DFT results

Q: What does HSE06 give for rhombohedral dibismuth triselenide in R-3m?
A: The calculated least direct gap is 0.65 eV.
As measured, it has a band gap of 0.27 eV (tetradymite, 298 K).

Q: What does HSE06 give for HfTa5O8(PO4)2(P2O7)F3 in P-1?
A: The calculated least direct gap is 4.40 eV and the calculated band gap with spin-orbit coupling is 4.29 eV.

Q: What does r²SCAN give for γ-NaV2O5?
A: The calculated least direct gap is 0.85 eV.
In the lab, NaV2O5 (Pmmn) shows an optical gap of 0.9 eV (single crystal, 300 K, ellipsometry).

Q: What does HSE06 give for CaHgMo2O8 in I-4?
A: The calculated least direct gap is 3.36 eV and the calculated band gap with spin-orbit coupling is 3.24 eV.

Q: What does HSE06 give for NiSb23O33(OH)3·H2O in P1?
A: The calculated least direct gap is 3.11 eV and the calculated band gap with spin-orbit coupling is 3.02 eV.

Task: estimate the HSE06 result for Li2Ga2TiGeO8 in R3.
Answer: calculated least direct gap 5.61 eV and calculated band gap with spin-orbit coupling 5.61 eV

Task: estimate the HSE06 result for ThAl4C4 in I4/m.
Answer: calculated least direct gap 0.83 eV and calculated band gap with spin-orbit coupling 0.36 eV

Q: What does HSE06 give for GdLu7Mo11O44(SO4) in P1?
A: The calculated least direct gap is 5.35 eV.

Task: estimate the HSE06 result for Na2Si2O5 in Pbcn.
Answer: calculated least direct gap 6.45 eV

Task: estimate the HSE06 result for (As2H4)(H2S)6(As4S4)4 in P1.
Answer: calculated least direct gap 2.70 eV

Q: What does HSE06 give for BaAl2ON2 in Pca21?
A: The calculated least direct gap is 2.59 eV.

Q: What does HSE06 give for Ac3AlTe6 in Cmc21?
A: The calculated least direct gap is 2.11 eV and the calculated band gap with spin-orbit coupling is 1.97 eV.